Crystal; Symmetry; Functional; Δn(ω→0) in the IPA; Static refractive index in the independent-particle approximation; measured
triclinic BF5In2; P-1; r²SCAN with independent particles and HSE06's gap, at long wavelengths; 0.090; 1.86; -
monoclinic TiNb2O7 (titanium niobium oxide); Cm; r²SCAN with independent particles and HSE06's gap, at long wavelengths; 0.025; 2.20; TiNb2O7 (alloy, C2/m): refractive index = 2.37 (at 589 nm, spectroscopic ellipsometry)
CsSnF3; Pm-3m; r²SCAN+rVV10 with independent particles and HSE06's gap, at long wavelengths; 0.000; 1.89; -
triclinic F12Hg6OSb2; P1; r²SCAN with independent particles and HSE06's gap, at long wavelengths; 0.248; 1.87; -